First-principles data

Task: estimate the PBEsol result for Cu2AgIr (I-4m2).
Answer: C44 69.66 GPa, intraband plasma frequency ωp (isotropic average) 3.035 eV, Drude ħω_p (ab-plane component) 3.240 eV, free-carrier plasma energy in the c direction 2.575 eV, ρ0λ averaged over transport directions 16.26 10⁻¹⁶ Ω m² and basal-plane ρλ 14.02 10⁻¹⁶ Ω m²

Q: What does PET-OMAD-S (machine-learned potential) give for B3AlP4 (P3m1)?
A: The C44 is 72.80 GPa, the ν_VRH is 0.228, the empirical-model Hv is 12.83 GPa, the longitudinal sound velocity vl (polycrystalline) is 9.207 km s⁻¹, the aggregate shear-wave velocity VS is 5.468 km s⁻¹ and the θD from the mean sound velocity is 759.2 K.

Q: What does PET-OMAD-S (machine-learned potential) give for LaBr3 (P63/m) (on the lattice of LaCl3)?
A: The C44 is 26.55 GPa, the ν_VRH is 0.340, the longitudinal sound velocity vl (polycrystalline) is 3.242 km s⁻¹, the aggregate shear-wave velocity VS is 1.596 km s⁻¹ and the θD from the mean sound velocity is 177.2 K.

Task: estimate the PET-OMAD-S (machine-learned potential) result for Al5W (P6322).
Answer: C44 107.2 GPa, ν_VRH 0.214, longitudinal sound velocity vl (polycrystalline) 6.847 km s⁻¹, aggregate shear-wave velocity VS 4.131 km s⁻¹ and θD from the mean sound velocity 550.0 K

Q: What does SCAN give for NiHfGe (F-43m)?
A: The C44 is 98.06 GPa, the ν_VRH is 0.255, the longitudinal sound velocity vl (polycrystalline) is 5.250 km s⁻¹, the aggregate shear-wave velocity VS is 3.012 km s⁻¹ and the θD from the mean sound velocity is 394.4 K.

Q: What does PET-OMAD-S (machine-learned potential) give for AlGa3Sb4 (R3m)?
A: The C44 is 23.73 GPa, the ν_VRH is 0.264, the empirical-model Hv is 4.078 GPa, the longitudinal sound velocity vl (polycrystalline) is 4.012 km s⁻¹, the aggregate shear-wave velocity VS is 2.271 km s⁻¹ and the θD from the mean sound velocity is 245.7 K.

Q: What does PET-MAD-S 1.6 (machine-learned potential) give for NbZr2TaN4 (P-6m2)?
A: The C44 is 166.9 GPa, the ν_VRH is 0.200, the longitudinal sound velocity vl (polycrystalline) is 7.111 km s⁻¹, the aggregate shear-wave velocity VS is 4.353 km s⁻¹ and the θD from the mean sound velocity is 638.5 K.

Q: What does PET-OMAD-S (machine-learned potential) give for Ru2YSi2 (I4/mmm)?
A: The C44 is 69.35 GPa, the ν_VRH is 0.290, the longitudinal sound velocity vl (polycrystalline) is 5.861 km s⁻¹, the aggregate shear-wave velocity VS is 3.190 km s⁻¹ and the θD from the mean sound velocity is 418.4 K.

Experiment gives Pt (Fm-3m) a C44 of 76.5 GPa (fcc), a plasma energy of 5.15 eV (Drude fit by eye to infrared optical constants), a Poisson's ratio of 0.39, a longitudinal speed of sound of 3.96 km/s (polycrystal, 293 K) and a transverse speed of sound of 1730 m/s, or 1.73 km/s (293 K).
Q: What does r2SCAN give for Pt (Fm-3m)?
A: The C44 is 56.14 GPa, the intraband plasma frequency ωp (isotropic average) is 8.849 eV, the ρ0λ averaged over transport directions is 3.605 10⁻¹⁶ Ω m², the ν_VRH is 0.412, the longitudinal sound velocity vl (polycrystalline) is 4.010 km s⁻¹ and the aggregate shear-wave velocity VS is 1.550 km s⁻¹.

Q: What does PBEsol give for MgAu2Sc (Fm-3m)?
A: The C44 is 55.24 GPa, the ν_VRH is 0.341, the longitudinal sound velocity vl (polycrystalline) is 3.858 km s⁻¹, the aggregate shear-wave velocity VS is 1.894 km s⁻¹ and the θD from the mean sound velocity is 241.6 K.

Task: estimate the r2SCAN result for PdHfSi (F-43m).
Answer: C44 87.22 GPa, ν_VRH 0.316, longitudinal sound velocity vl (polycrystalline) 5.111 km s⁻¹, aggregate shear-wave velocity VS 2.650 km s⁻¹ and θD from the mean sound velocity 335.3 K

Q: What does PBEsol+D3(BJ) give for Al3NP2 (P3m1)?
A: The C44 is 41.15 GPa, the ν_VRH is 0.297, the empirical-model Hv is 7.378 GPa, the longitudinal sound velocity vl (polycrystalline) is 8.062 km s⁻¹, the aggregate shear-wave velocity VS is 4.328 km s⁻¹ and the θD from the mean sound velocity is 563.5 K.

Task: estimate the PET-MAD-S 1.6 (machine-learned potential) result for CuIr (P-6m2).
Answer: C44 67.98 GPa, ν_VRH 0.316, longitudinal sound velocity vl (polycrystalline) 4.633 km s⁻¹, aggregate shear-wave velocity VS 2.402 km s⁻¹ and θD from the mean sound velocity 338.8 K

Experiment gives unstrained Mg3Bi2 (P-3m1) a longitudinal speed of sound of 3.12 km/s (polycrystal, resonant ultrasound spectroscopy), a transverse speed of sound of 1.52 km/s and a Debye temperature of 175 K (single crystal, calorimetric, T^3 term of low-temperature heat capacity).
Q: What does PBEsol give for trimagnesium dibismuthide (P-3m1) (on the lattice of Mg3Sb2)?
A: The C44 is 21.19 GPa, the ν_VRH is 0.328, the longitudinal sound velocity vl (polycrystalline) is 3.558 km s⁻¹, the aggregate shear-wave velocity VS is 1.801 km s⁻¹ and the θD from the mean sound velocity is 203.4 K.

Q: What does PBEsol give for HfSiC2 (P-4m2) (+1.5% biaxial strain in the (001) plane)?
A: The C44 is 30.81 GPa, the energy relative to the unstrained structure is 4.439 meV atom⁻¹, the mean in-plane stress σ∥ (positive = tensile) is 3.610 GPa, the ν_VRH is 0.373, the longitudinal sound velocity vl (polycrystalline) is 5.564 km s⁻¹ and the aggregate shear-wave velocity VS is 2.501 km s⁻¹.

In experiments on CaO (Fm-3m), the C44 is 81 GPa (single crystal, single-crystal ultrasonics), the Poisson's ratio is 0.223 (rock salt, 273 K, Hill average of single-crystal constants, ultrasonic pulse), the longitudinal speed of sound is 8.155 km/s (rock salt, 298 K, Hill average of single-crystal constants, ultrasonic pulse), the transverse speed of sound is 4.92 km/s (rock salt, 298 K, Hill average of single-crystal constants, ultrasonic pulse) and the Debye temperature is 654 K (lime, from elastic constants).
Q: What does PBE give for burnt lime?
A: The C44 is 75.70 GPa, the ν_VRH is 0.216, the longitudinal sound velocity vl (polycrystalline) is 7.882 km s⁻¹, the aggregate shear-wave velocity VS is 4.746 km s⁻¹ and the θD from the mean sound velocity is 647.1 K.

When Nb (Im-3m) is measured, the C44 is 28.73 GPa (bcc, single crystal, 300 K), the Poisson's ratio is 0.38 (bcc, 293 K), the longitudinal speed of sound is 5068 m/s, or 5.068 km/s (293 K), the transverse speed of sound is 2.1 km/s (polycrystal, 293 K) and the Debye temperature is 275 K (compiled low-temperature limit).
Q: What does LDA give for Nb (Im-3m)?
A: The C44 is 7.05 GPa, the ν_VRH is 0.452, the longitudinal sound velocity vl (polycrystalline) is 4.883 km s⁻¹, the aggregate shear-wave velocity VS is 1.444 km s⁻¹ and the θD from the mean sound velocity is 190.3 K.

Q: What does PET-OMat-S (machine-learned potential) give for Pt2Mo5Ta (P-4m2)?
A: The C44 is 51.97 GPa, the ν_VRH is 0.358, the longitudinal sound velocity vl (polycrystalline) is 4.993 km s⁻¹, the aggregate shear-wave velocity VS is 2.350 km s⁻¹ and the θD from the mean sound velocity is 312.6 K.

Q: What does MACE-MPA-0 (machine-learned potential) give for rubidium hyperoxide (I4/mmm)?
A: The C44 is 4.12 GPa and the ν_VRH is 0.309.

In experiments on MgB2 (P6/mmm), the Poisson's ratio is 0.183 (ceramic, resonant ultrasound spectroscopy) and the Debye temperature is 1050 K (fitted between 20 and 50 K, from the heat capacity's T³ term, on a powder).
Task: estimate the PET-OMAD-S (machine-learned potential) result for hexagonal magnesium diboride.
Answer: C44 67.91 GPa, ν_VRH 0.185, longitudinal sound velocity vl (polycrystalline) 10.84 km s⁻¹, aggregate shear-wave velocity VS 6.740 km s⁻¹ and θD from the mean sound velocity 1045 K

Task: estimate the GFN1-xTB (tight binding) result for Ga2PAs (R-3m) (on the lattice of Al2PAs).
Answer: C44 60.66 GPa, ν_VRH 0.358, longitudinal sound velocity vl (polycrystalline) 5.385 km s⁻¹, aggregate shear-wave velocity VS 2.530 km s⁻¹ and θD from the mean sound velocity 331.1 K

Task: estimate the PET-OMAD-S (machine-learned potential) result for ZrNi2Si2 (I4/mmm).
Answer: C44 89.98 GPa, ν_VRH 0.323, longitudinal sound velocity vl (polycrystalline) 6.261 km s⁻¹, aggregate shear-wave velocity VS 3.199 km s⁻¹ and θD from the mean sound velocity 449.0 K

Q: What does PBEsol give for zinc-blende beryllium monosulfide (F-43m)?
A: The C44 is 82.96 GPa, the ν_VRH is 0.223, the longitudinal sound velocity vl (polycrystalline) is 8.777 km s⁻¹, the aggregate shear-wave velocity VS is 5.241 km s⁻¹ and the θD from the mean sound velocity is 714.1 K.

In the lab, Ru (P63/mmc) at ambient pressure shows a longitudinal speed of sound of 6.534 km/s (298 K). In the lab, Ru (hcp, P63/mmc) at ambient pressure shows a Poisson's ratio of 0.25 and a transverse speed of sound of 3740 m/s, or 3.74 km/s. In the lab, Ru (hexagonal, P63/mmc) at ambient pressure shows a C44 of 181 GPa (single crystal, 298 K) and a Debye temperature of 600 K.
Q: What does PET-OMAD-S (machine-learned potential) give for elemental ruthenium (at 1.5 GPa)?
A: The C44 is 176.6 GPa, the ν_VRH is 0.255, the longitudinal sound velocity vl (polycrystalline) is 6.834 km s⁻¹, the aggregate shear-wave velocity VS is 3.921 km s⁻¹ and the θD from the mean sound velocity is 548.0 K.